First-principles data

We ran r²SCAN+rVV10 on Mo2AlN (#194) (biaxial ε_∥ = +2%, (11-20) plane) and found that its calculated band-gap energy is 0.0 eV.
We ran WC on Ti3S5 (#15) and found that its calculated band-gap energy is 0.0 eV.
When ordered Sn0.2Ge0.8Te (#8) is calculated with mBJ, the calculated band-gap energy is 0.3 eV.
Experimentally, GaP (P63mc) has a band gap of 2.19 eV (nanostructure, film, 10 K, photoluminescence excitation). We ran DD-r²SCANH on wurtzite GaP (+2.25% [1-100]/[11-20] shear strain) and found that its calculated band-gap energy is 2.0 eV.
As measured, SnO2 (phase not stated) has a band gap of 3.5 eV (before swift heavy ion irradiation). We ran HSE06 on SnO2 (P21) and found that its calculated band-gap energy is 3.7 eV.
Experiment gives unstrained ZnSnO3 (R-3) a band gap of 3.7 eV (powder, optical absorption). We ran HSE06 on ilmenite-type ZnSnO3 ([0001] axis strained uniaxially by -1%) and found that its calculated band-gap energy is 3.4 eV.
When BaBiO3 (#2) is calculated with HSE06 (remark: doubtful), the calculated band-gap energy is 0.5 eV.
When MgHg2Zn3Te6 (Pmm2) is calculated with LDA, the calculated band-gap energy is 0.3 eV.
When LaMnAl6 (P4/mmm) (on the lattice of SrMnAl6) is calculated with r2SCAN, the calculated band-gap energy is 0.0 eV.
When NaPuCO5 (#194) (+3.6% biaxial strain in (11-20), no Poisson relaxation) is calculated with HSE06, the calculated band-gap energy is 4.4 eV.
We ran HSE06 on Ba4AgAuO6 (#63) (at a pressure of 15 GPa) and found that its calculated band-gap energy is 2.8 eV.
We ran HSE06 on PdSeBr (#12) and found that its calculated band-gap energy is 1.4 eV.